DFT results

According to a learned potential, on a structure that the potential relaxed and DFT didn't, Mg2Nb3N4 (space group R3m, no. 160) has a volume by a learned potential, on a structure that it relaxed and DFT didn't of 11.59 Å³ per atom, a formation energy by a learned potential, on a structure that it relaxed and DFT didn't of -1.082 eV per atom and an energy above rivals by a learned potential, on a structure that it relaxed and DFT didn't of 89 meV per atom.

At the a learned potential, on a structure that the potential relaxed and DFT didn't level, Zr6Nb2C6NH (space group Fm-3m, no. 225) shows a volume by a learned potential, on a structure that it relaxed and DFT didn't of 12.10 Å³ per atom, a formation energy by a learned potential, on a structure that it relaxed and DFT didn't of -0.990 eV per atom and an energy above rivals by a learned potential, on a structure that it relaxed and DFT didn't of 88 meV per atom.

According to a learned potential, on a structure that the potential relaxed and DFT didn't, HfZrCu2 (space group P1, no. 1) has a volume by a learned potential, on a structure that it relaxed and DFT didn't of 17.00 Å³ per atom, a formation energy by a learned potential, on a structure that it relaxed and DFT didn't of -0.111 eV per atom and an energy above rivals by a learned potential, on a structure that it relaxed and DFT didn't of 29 meV per atom.

According to a learned potential, on a structure that the potential relaxed and DFT didn't, Ca2MgZn4ON4 (space group P63/mmc, no. 194) has a volume by a learned potential, on a structure that it relaxed and DFT didn't of 12.26 Å³ per atom, a formation energy by a learned potential, on a structure that it relaxed and DFT didn't of -0.879 eV per atom and an energy above rivals by a learned potential, on a structure that it relaxed and DFT didn't of 64 meV per atom.

At the a learned potential, on a structure that the potential relaxed and DFT didn't level, MgV2N3 (space group P63/mmc) shows a volume by a learned potential, on a structure that it relaxed and DFT didn't of 8.82 Å³ per atom, a formation energy by a learned potential, on a structure that it relaxed and DFT didn't of -1.045 eV per atom and an energy above rivals by a learned potential, on a structure that it relaxed and DFT didn't of 41 meV per atom.

According to a learned potential, on a structure that the potential relaxed and DFT didn't, Pd2Ag2Be (space group P63/mmc, no. 194) has a volume by a learned potential, on a structure that it relaxed and DFT didn't of 14.14 Å³ per atom, a formation energy by a learned potential, on a structure that it relaxed and DFT didn't of -0.251 eV per atom and an energy above rivals by a learned potential, on a structure that it relaxed and DFT didn't of 75 meV per atom.

According to a learned potential, on a structure that the potential relaxed and DFT didn't, SrHo2PdO5 (space group Pnma) has a volume by a learned potential, on a structure that it relaxed and DFT didn't of 13.77 Å³ per atom, a formation energy by a learned potential, on a structure that it relaxed and DFT didn't of -2.986 eV per atom and an energy above rivals by a learned potential, on a structure that it relaxed and DFT didn't of 57 meV per atom.

According to a learned potential, on a structure that the potential relaxed and DFT didn't, Nb2VO4 (space group Pnnm, no. 58) has a volume by a learned potential, on a structure that it relaxed and DFT didn't of 11.05 Å³ per atom, a formation energy by a learned potential, on a structure that it relaxed and DFT didn't of -2.386 eV per atom and an energy above rivals by a learned potential, on a structure that it relaxed and DFT didn't of 77 meV per atom.

Measurements on Zr3Al (Pm-3m) find a volume of 21.18 Å³/atom (diffraction). At the a learned potential, on a structure that the potential relaxed and DFT didn't level, Zr3Al (space group Pm-3n) shows a volume by a learned potential, on a structure that it relaxed and DFT didn't of 20.95 Å³ per atom, a formation energy by a learned potential, on a structure that it relaxed and DFT didn't of -0.238 eV per atom and an energy above rivals by a learned potential, on a structure that it relaxed and DFT didn't of 58 meV per atom.

At the a learned potential, on a structure that the potential relaxed and DFT didn't level, HoMgB4 (space group Cmmm, no. 65) shows a volume by a learned potential, on a structure that it relaxed and DFT didn't of 10.59 Å³ per atom, a formation energy by a learned potential, on a structure that it relaxed and DFT didn't of -0.443 eV per atom and an energy above rivals by a learned potential, on a structure that it relaxed and DFT didn't of 68 meV per atom.

At the a learned potential, on a structure that the potential relaxed and DFT didn't level, Pt2Ag2B (space group P63/mmc, no. 194) shows a volume by a learned potential, on a structure that it relaxed and DFT didn't of 14.11 Å³ per atom, a formation energy by a learned potential, on a structure that it relaxed and DFT didn't of -0.101 eV per atom and an energy above rivals by a learned potential, on a structure that it relaxed and DFT didn't of 32 meV per atom.

According to a learned potential, on a structure that the potential relaxed and DFT didn't, Sc2HfAu3 (space group Pmma, no. 51) has a volume by a learned potential, on a structure that it relaxed and DFT didn't of 18.88 Å³ per atom, a formation energy by a learned potential, on a structure that it relaxed and DFT didn't of -0.701 eV per atom and an energy above rivals by a learned potential, on a structure that it relaxed and DFT didn't of 35 meV per atom.

At the a learned potential, on a structure that the potential relaxed and DFT didn't level, Ni3Zn2Ge (space group P63/mmc, no. 194) shows a volume by a learned potential, on a structure that it relaxed and DFT didn't of 12.50 Å³ per atom, a formation energy by a learned potential, on a structure that it relaxed and DFT didn't of -0.249 eV per atom and an energy above rivals by a learned potential, on a structure that it relaxed and DFT didn't of 62 meV per atom.

According to a learned potential, on a structure that the potential relaxed and DFT didn't, B5CN4 (space group R-3m, no. 166) has a volume by a learned potential, on a structure that it relaxed and DFT didn't of 6.01 Å³ per atom, a formation energy by a learned potential, on a structure that it relaxed and DFT didn't of -0.942 eV per atom and an energy above rivals by a learned potential, on a structure that it relaxed and DFT didn't of 140 meV per atom.

According to a learned potential, on a structure that the potential relaxed and DFT didn't, TiNb8Al (space group R-3m, no. 166) has a volume by a learned potential, on a structure that it relaxed and DFT didn't of 17.57 Å³ per atom, a formation energy by a learned potential, on a structure that it relaxed and DFT didn't of -0.023 eV per atom and an energy above rivals by a learned potential, on a structure that it relaxed and DFT didn't of 76 meV per atom.

According to a learned potential, on a structure that the potential relaxed and DFT didn't, Zr3WAl2 (space group P-3m1) has a volume by a learned potential, on a structure that it relaxed and DFT didn't of 18.83 Å³ per atom, a formation energy by a learned potential, on a structure that it relaxed and DFT didn't of -0.307 eV per atom and an energy above rivals by a learned potential, on a structure that it relaxed and DFT didn't of 88 meV per atom.

At the a learned potential, on a structure that the potential relaxed and DFT didn't level, KLiAlF5 (space group C2/c, no. 15) shows a volume by a learned potential, on a structure that it relaxed and DFT didn't of 12.18 Å³ per atom, a formation energy by a learned potential, on a structure that it relaxed and DFT didn't of -3.564 eV per atom and an energy above rivals by a learned potential, on a structure that it relaxed and DFT didn't of 31 meV per atom.

According to a learned potential, on a structure that the potential relaxed and DFT didn't, CsBiO3 (space group Pm-3m, no. 221) has a volume by a learned potential, on a structure that it relaxed and DFT didn't of 15.61 Å³ per atom, a formation energy by a learned potential, on a structure that it relaxed and DFT didn't of -1.047 eV per atom and an energy above rivals by a learned potential, on a structure that it relaxed and DFT didn't of 176 meV per atom.

At the a learned potential, on a structure that the potential relaxed and DFT didn't level, Pd5Ga2O8 (space group P2/m, no. 10) shows a volume by a learned potential, on a structure that it relaxed and DFT didn't of 12.03 Å³ per atom, a formation energy by a learned potential, on a structure that it relaxed and DFT didn't of -1.089 eV per atom and an energy above rivals by a learned potential, on a structure that it relaxed and DFT didn't of 63 meV per atom.

According to a learned potential, on a structure that the potential relaxed and DFT didn't, BaBi3O (space group P-3m1, no. 164) has a volume by a learned potential, on a structure that it relaxed and DFT didn't of 32.09 Å³ per atom, a formation energy by a learned potential, on a structure that it relaxed and DFT didn't of -1.044 eV per atom and an energy above rivals by a learned potential, on a structure that it relaxed and DFT didn't of 105 meV per atom.

According to a learned potential, on a structure that the potential relaxed and DFT didn't, BeTa3N4 (space group R3m, no. 160) has a volume by a learned potential, on a structure that it relaxed and DFT didn't of 10.05 Å³ per atom, a formation energy by a learned potential, on a structure that it relaxed and DFT didn't of -1.156 eV per atom and an energy above rivals by a learned potential, on a structure that it relaxed and DFT didn't of 82 meV per atom.

At the a learned potential, on a structure that the potential relaxed and DFT didn't level, W2N3 (space group P63/mmc, no. 194) shows a volume by a learned potential, on a structure that it relaxed and DFT didn't of 10.90 Å³ per atom, a formation energy by a learned potential, on a structure that it relaxed and DFT didn't of 0.008 eV per atom and an energy above rivals by a learned potential, on a structure that it relaxed and DFT didn't of 384 meV per atom.

At the a learned potential, on a structure that the potential relaxed and DFT didn't level, Mg5Si3 (space group P63/mcm) shows a volume by a learned potential, on a structure that it relaxed and DFT didn't of 19.09 Å³ per atom, a formation energy by a learned potential, on a structure that it relaxed and DFT didn't of -0.024 eV per atom and an energy above rivals by a learned potential, on a structure that it relaxed and DFT didn't of 167 meV per atom.

According to a learned potential, on a structure that the potential relaxed and DFT didn't, SrPrNiAlO6 (space group R3, no. 146) has a volume by a learned potential, on a structure that it relaxed and DFT didn't of 10.49 Å³ per atom, a formation energy by a learned potential, on a structure that it relaxed and DFT didn't of -2.750 eV per atom and an energy above rivals by a learned potential, on a structure that it relaxed and DFT didn't of 81 meV per atom.